Computed values

Experimentally, BiMnO3 (C2/c) has a band gap of 0.9 eV (monoclinic distorted perovskite, powder, soft X-ray emission and absorption). With r2SCANh, we obtain for bismuth manganite (space group C2/c, No. 15) a theoretical band gap of 1.30 eV.
With r2SCAN with independent particles and HSE06's gap, where absorption reaches 1 per μm, we obtain for perovskite KMgF3 (space group Pm-3m) (on the r2SCAN structure) (remark: by direct transitions alone, 0.30 eV above the indirect gap) a theoretical optical gap of 9.91 eV.
With r²SCAN, we obtain for CZTS (space group I-4, No. 82) a cohesive energy of 3.62 eV per atom.
When Ce2O3 (P-3m1) is measured, the band gap is 2.4 eV. Calculations on cerium sesquioxide (space group P-3m1, No. 164) (r2SCAN+U relaxed structure) with r2SCAN0 yield a theoretical least direct gap of 4.18 eV.
Calculations on FeSi-type RuGe with revTPSS yield a formation energy of -0.38 eV per atom.
In the lab, Nb4Ba5O15 (P-3m1) shows a smallest direct gap of 3.9 eV (powder, diffuse reflectance). Calculations on hexagonal perovskite Nb4Ba5O15 with HSE06+D3 yield a theoretical least direct gap of 4.29 eV.
Experiment gives Nd10OSe14 (I41/acd) a volume of 25.10 Å³/atom (293 K, diffraction). With B3LYP, we obtain for Nd10OSe14 (space group I4_1/acd, No. 142) a volume of 26.9 Å³ per atom.
In experiments on CrN (Fm-3m), the C11 is 540 GPa (film, X-ray diffraction strain analysis of a polycrystalline coating). With PBEsol, we obtain for rock-salt CrN (space group Fm-3m) (remark: in the listed cell's axes, as a mean over any domains of the calculated Pmmn structure) an elastic constant C11 of 596 GPa, an elastic constant C12 of 121 GPa, an elastic constant C13 of 121 GPa, an elastic constant C33 of 596 GPa, an elastic constant C44 of 116 GPa and an elastic constant C66 of 116 GPa.